First-principles data

When unstrained Y2SiO5 (C2/c) is measured, the volume is 13.32 Å³/atom (diffraction). According to GGA-PBEsol, X2-Y2SiO5 [C2/c] (+1% biaxial strain in the (010) plane) has a volume of 13 Å³ per atom.
According to GGA-PBEsol, ZnGa2S4 [Fd-3m] has a calculated smallest direct gap of 1.505 eV.
At the GGA-PBEsol level, Y2NiAl4Ge2 [I4/mmm] shows a volume of 18 Å³ per atom.
According to MACE-MPA-0 (machine-learned potential), AgCu intermetallic [R-3m] has an elastic constant C44 of 31.69 GPa, a Poisson's ratio (Hill average) of 0.349, a longitudinal speed of sound in a polycrystal of 3.999 km/s, a transverse speed of sound in a polycrystal of 1.927 km/s and an elastic Debye temperature of 260.1 K.
According to r²SCAN, LaRu2FeO6 (lanthanum ruthenium iron oxide) [R3] ((0001) biaxial strain, ε_∥ = +2.4%, ε_⊥ = 0) has a net moment of 0.7 μB per atom.
According to TM, CsTcI6 [R-3m] has a density of states within about 0.2 eV of the Fermi level of 1.587 states/eV per atom.
According to GFN1-xTB (tight binding), GaB3N4 [Imm2] (at 2 GPa) (remark: doubtful) has a hole mass (harmonic mean over directions) of 1.582 m_e.
According to optPBE-vdW, TeS2 [P4_12_12] has a median energy of the optical transitions of 2.871 eV.
At the EV93 level, Y3Ir2AgIn3 intermetallic [P-62m] (2 GPa) shows a density of states within about 0.2 eV of the Fermi level of 0.629 states/eV per atom.
According to r²SCAN, Hf4C3 (hafnium carbide) [R-3m] has a bulk modulus of 183 GPa.
According to GGA-PBEsol, Gd2CN2O2 [P-3m1] ((0001) biaxial strain, ε = +0.75%) has a net moment of 2.0 μB per atom.
At the AM05 level, Mn2CuC (manganese copper carbide) [R-3m] shows a calculated band gap of 0.0 eV.
At the PET-OMat-S+D3(BJ) (machine-learned potential) level, ZnGa2SSe3 [P1] shows a lowest optical phonon at the zone centre (negative if imaginary) of 80.99 cm⁻¹.
At the GGA-PBEsol level, PtCo2PdNi4 [Pmmm] (-0.5% uniaxial strain along [100]) shows a volume of 12 Å³ per atom.
At the r²SCAN level, Ti4Te5S [C2/m] (keeping the Zr4Te5S lattice) shows a mean distance to the nearest neighbour of 2.632 Å.
At the HSE level, TaCu2Al intermetallic [P4/mmm] shows a lowest optical phonon at the zone centre (negative if imaginary) of 133.2 cm⁻¹.
At the BEEF-vdW level, Pd3AuSn2Sb6 (palladium gold tin antimonide) [R-3] shows an energy of formation of -0.2 eV per atom.
At the r²SCAN level, TiWO5 (titanium tungsten oxide) [Amm2] ((010) biaxial strain, ε = -3%) shows a density of states within about 0.2 eV of the Fermi level of 0.070 states/eV per atom and a mean in-plane stress, positive in tension of -16.31 GPa.
According to r²SCAN+rVV10, AgBi2PSe2 [I-4m2] has a density of states within about 0.2 eV of the Fermi level of 0.248 states/eV per atom.
According to GGA-PBE, Zr2Fe8Co13B6 (zirconium iron cobalt boride) [Fm-3m] has an energy of formation of -0.2 eV per atom.
At the GGA-PBEsol level, Pb2HgSSe2 [Cmc21] shows an energy of formation of -0.4 eV per atom.
According to SevenNet-l3i5 (machine-learned potential), W5Mo3 intermetallic [P4/mmm] has an elastic constant C44 of 68.62 GPa, a Poisson's ratio (Hill average) of 0.386, a longitudinal speed of sound in a polycrystal of 5.078 km/s, a transverse speed of sound in a polycrystal of 2.185 km/s and an elastic Debye temperature of 291.2 K.
At the HSE06+BSE level, Cu2Nb2O7 [C2/m] shows a binding energy of the lowest direct exciton of 2.918 eV.
Measurements on C12H4Br4O2 (P21/c) find a volume of 14.55 Å³/atom (100 K, diffraction). At the HSE06+D3(BJ) level, C12H4Br4O2 [P21/c] shows a volume of 14 Å³ per atom.